Calculated properties

crystal	space group	system	method	remark	result	experiment
Mn<sub>3</sub>Co<sub>8</sub>Si<sub>5</sub>	Pm-3m	nickel atom occupying a manganese lattice site (NiMn), 1/6 substitution	DFT (PBEsol)	-	substitution energy 0.49 eV	-
Pd<sub>2</sub>Ni<sub>3</sub>	R-3m	(10-11) slab, t<sub>film</sub> = 6.8 Å	vdW-DF2	-	density of states within about 0.2 eV of the Fermi level 1.666 states/eV per atom; spin polarisation near the Fermi level -56.83 %; largest spin moment on one atom 0.756 μB	-
SrMg<sub>2</sub>O<sub>3</sub>	Immm	(100) slab, t<sub>film</sub> = 6.7 Å	HISS+SOC	-	calculated smallest direct gap 4.329 eV	-
RbKSr2I6	R3	neutral Ar interstitial, 30-atom cell, from the pure elements	MACE-MPA-0 (machine-learned potential)	-	formation energy 0.44 eV	-
CoPtAl<sub>2</sub>	P2<sub>1</sub>	-	PBEsol+SOC	-	magnetic moment 0.16 μB per atom	-
RhAsP	P21	(001) surface, 13.7 Å film	r2SCAN meta-GGA	-	mean distance to the nearest neighbour 2.305 Å; distance between the film's outermost nuclei 11.96 Å; shortest distance between two atoms 2.233 Å	-
Au<sub>2</sub>AgZn<sub>4</sub>	C2/m	-	r2SCAN meta-GGA	-	density of states within about 0.4 eV of the Fermi level 0.246 states/eV per atom	-
PdNi2Sn4	C2/m	(001) surface, 5.1 Å film	r2SCAN meta-GGA	-	mean distance to the nearest neighbour 2.558 Å; distance between the film's outermost nuclei 3.280 Å; shortest distance between two atoms 2.524 Å	-
Ba6RhPd2Au	R3	Mn substituting for Rh, 1 in 4	MACE-MPA-0 (machine-learned potential)	-	substitution energy 1.91 eV	-
V<sub>2</sub>MoSi	Ama2	(110) slab, t<sub>film</sub> = 7.7 Å	r2SCAN+D3(BJ)	doubtful: it includes the strain energy of another functional's geometry	surface energy 3.37 J/m²	-
SrMg<sub>4</sub>Ag<sub>2</sub>	P4<sub>2</sub>/mnm	-	DFT (PBEsol)	without LO-TO splitting	highest zone-center phonon 282 cm⁻¹	-
CdAlCl4	P-1	sheet, 2 layers	sX-LDA	-	calculated smallest direct gap 3.652 eV	-
Co2Pd6Ni	Fmmm	(100) surface, 5.7 Å film	DFT (PBEsol)	-	surface energy 2.08 J/m²	-
Cs<sub>2</sub>SnBr<sub>2</sub>Cl<sub>2</sub>I<sub>2</sub>	Fmmm	-	SCAN+rVV10	-	calculated band gap 1.49 eV	-
Ce<sub>2</sub>InGe<sub>2</sub>	P4/mbm	-	MACE-MPA-0 (machine-learned potential)	-	volume 24.5 Å³ per atom	volume = 25.06 Å³/atom (diffraction)
Y<sub>5</sub>Ga<sub>3</sub>Ge	Cm	-	MACE-MPA-0 (machine-learned potential)	-	bulk modulus 61 GPa	-
Fe<sub>5</sub>Ge<sub>3</sub>	C2/c	cobalt atom occupying an iron lattice site (CoFe) (site 1 of 3), 1/20 substitution	r2SCAN meta-GGA	-	substitution energy -0.07 eV	-
ZrPtNi<sub>2</sub>Pd<sub>2</sub>	Imm2	-	r2SCAN meta-GGA	-	elastic Debye temperature 362.4 K	-
Bi<sub>2</sub>Sb<sub>2</sub>STe<sub>5</sub>	Cm	arsenic atom occupying a tellurium lattice site (AsTe) (site 5 of 5), 1/15 substitution	r2SCAN+D3(BJ)	doubtful	substitution energy 0.82 eV	-
Cs2ZrCl6	Fm-3m	(111) surface, 12.0 Å film	HSEsol	-	ionization energy 7.79 eV	-
Ta<sub>2</sub>Mn	I4/mmm	-	r2SCAN-L	-	density of states within about 0.4 eV of the Fermi level 0.429 states/eV per atom	-
HgSe	Pnma	sheet, 1 layer thick	HISS	-	electron effective mass 0.33 electron masses	-
Ti<sub>5</sub>Sb	Cmmm	-	DFT (PBEsol)	-	volume 17.1 Å³ per atom	-
BaInTeO6	P312	neutral O vacancy, 27-atom cell	HSE06 hybrid DFT	-	density of states within about 0.4 eV of the Fermi level 0.478 states/eV per atom	-
Ag<sub>3</sub>PSe<sub>4</sub>	Pmn2<sub>1</sub>	nickel atom occupying a silver lattice site (NiAg) (site 2 of 2), 1/12 substitution	r2SCAN+rVV10	doubtful: it includes the strain energy of another functional's geometry	substitution energy 0.32 eV	-
SrRhBi	P2<sub>1</sub>/m	(010) slab, t<sub>film</sub> = 9.0 Å	DFT (PBEsol)	-	surface energy 0.93 J/m²	-
ScRuGa	P-62m	-	AM05	-	density of states within about 0.4 eV of the Fermi level 0.554 states/eV per atom	-
Cs<sub>4</sub>CdNi<sub>3</sub>F<sub>12</sub>	R-3m	platinum atom occupying a nickel lattice site (PtNi) (site 1 of 2), 1/6 substitution	B1WC	-	calculated widest gap near the Fermi level 3.246 eV; calculated gap between filled and empty levels 3.246 eV; net spin moment of the cell 11.95 μB; largest spin moment on one atom 1.747 μB	-
BaRh<sub>2</sub>F<sub>12</sub>	P-1	sheet, thickness of 2 layers	HISS	-	electron affinity 8.49 eV	-
Co<sub>7</sub>Pd<sub>3</sub>Ni<sub>2</sub>	Amm2	cadmium atom occupying a palladium lattice site (CdPd) (next to 6 Co, 2 Ni and 4 Pd), 1/9 substitution	DFT (PBEsol)	-	density of states within about 0.4 eV of the Fermi level 1.008 states/eV per atom; spin polarisation near the Fermi level -64.59 %; net spin moment of the cell 42.14 μB; largest spin moment on one atom 1.785 μB	-
Ni<sub>5</sub>In<sub>3</sub>Sn<sub>2</sub>	Cmcm	-	DFT (PBEsol)	-	density of states within about 0.4 eV of the Fermi level 0.429 states/eV per atom; shear modulus (Hill average) 61.58 GPa; Young's modulus (Hill average) 159.8 GPa; Poisson's ratio (Hill average) 0.298; longitudinal speed of sound in a polycrystal 4.806 km/s; transverse speed of sound in a polycrystal 2.579 km/s	-
kesterite Cu2ZnSnSe4	I-4	Nb substituting for Cu (site 1 of 2), 1 in 10	DFT (PBEsol)	doubtful: the moment doesn't fit the electron count, so bands are partly filled on this k-mesh	calculated gap between filled and empty levels 0.000 eV	-